Calculations on orthorhombic copper cobalt oxide (Cu₄CoO₃) (Ima2) with PBE+U yield a largest atomic spin magnetic moment of 2.540 μ_B. Calculations on trigonal GaAlNP (P3m1) (-2.4% [11-20] uniaxial strain) with LDA yield a min. optical phonon freq. at Γ (imag. as negative) of 111.7 1/cm. Measurements on unstrained ZrO2 (monoclinic, P21/c) find a smallest direct gap of 5.3 eV (electron energy loss spectroscopy). With HSE06@PBE, we obtain for rutile-type zirconium(IV) oxide (P4₂/mnm) ((100) plane strained biaxially by -1.2%) a computed E_g (direct) of 5.582 eV. Calculations on monoclinic intermetallic Ni₃Cu₃Sn₂ (Pm) (-1% [100] uniaxial strain) with GGA-PBE yield a N(E) within ~0.2 eV of E_F of 0.490 states/eV per atom, a strain energy of 0.365 meV per atom and a σ_uniaxial (tensile > 0) of -0.862 GPa. With GGA-PBEsol, we obtain for trigonal InGa₅P₃As₃ (P3m1) a m_h* (harmonic average over directions) of 0.084 mₑ. Calculations on YGaN2 (P3m1) with MACE-MPA-0 (machine-learned potential) yield a G_VRH of 35.28 GPa, a Hill-averaged Young's modulus of 94.29 GPa, a stiffness matrix element C11 of 136.8 GPa, a stiffness matrix element C12 of 70.27 GPa, a stiffness matrix element C13 of 77.99 GPa and a stiffness matrix element C33 of 139.6 GPa. With GGA-PBEsol, we obtain for tetragonal lithium iron telluride (Li₂FeTe₂) (P-4m2) ((001)-plane biaxial strain: +1%, cell clamped out of plane) (remark: not the ground state) a N(E) within ~0.2 eV of E_F of 0.885 states/eV per atom, a spin polarization ratio near the Fermi energy of -88.63 %, a largest atomic spin magnetic moment of 3.246 μ_B, a strain energy of 0.746 meV per atom and a mean biaxial stress (tension positive) of 0.580 GPa. With GGA-PBEsol, we obtain for MgGaAlO4 (Imma) (-1.5% biaxial strain in the (001) plane) a lattice parameter a of 5.694 angstrom, a cell parameter along the b axis of 5.770 angstrom, a c of 8.400 angstrom, a ρ_calc of 4.453 g/cm^3, an average nearest-neighbor distance of 1.936 angstrom and a shortest Al nearest-neighbour distance of 1.921 angstrom.